Computed values

1. ordered Mg₀.₅Cd₀.₅S (P3m1, #156): PBE0@PBE calculated bandgap energy 3.69 eV
2. WSnS₄ (Imma, #74): DFT-r2SCAN V/N 22.9 A^3/atom
3. PdPtSe₂S₂ (P1̄, #2): DFT (LDA) (remark: doubtful: it includes the strain energy of another functional's geometry) E_f -0.33 eV atom⁻¹
4. fcc Cu: DFT-r2SCAN V/N 11.4 A^3/atom [measured: volume 11.50 Å³/atom (diffraction)]
5. BaBiS₂F, isolated sheet: DFT-PBE a-axis lattice constant 4.158 Å, average nearest-neighbor distance ⟨dNN⟩ 2.638 Å, vertical height h between the lowest and highest atoms 11.45 Å, mean nearest-neighbour (NN) distance of barium for a coordination number of 4 2.640 Å
6. β-Si₃N₄, point defect C_{N} (site 1 of 2), 1 out of 24: DFT-PBEsol total magnetic moment per cell 1 μ_B, highest spin magnetic moment among all atomic sites 0.364 μ_B
7. ordered Na₀.₅Li₀.₅Ta₀.₅Nb₀.₅O₃ (R3, #146): DFT-PBEsol average electronic part of the relative permittivity 4.118, n∞ (orientational average) 2.029, refractive index difference ne − no -0.390
8. TiTaCoAl3 (Amm2), (010) surface, 5.6 Å film: DFT (LDA) density of states within about 0.2 eV of the Fermi energy 1.003 states/eV per atom, highest spin magnetic moment among all atomic sites 0.002 μ_B
9. PdCd₃ (Pm3̄m, #221), point defect Fe_{Pd}, 1 out of 8: RPBE (remark: doubtful) total magnetic moment per cell 2.52 μ_B
10. TiNbCN (R3m), Zr substituting for Ti, 1 in 7: DFT-PBEsol substitution energy E_sub 0.24 eV
11. ordered W₀.₇₅Mo₀.₂₅S₁.₂₅Se₀.₇₅ (Pm, #6): SevenNet-0 (machine-learned potential) (remark: doubtful: it includes the strain energy of another functional's geometry) E_f -0.79 eV atom⁻¹
12. FeNiB₂ (Pmc2₁, #26): DFT-PBE (remark: doubtful) density of states within about 0.2 eV of the Fermi energy 0.278 states/eV per atom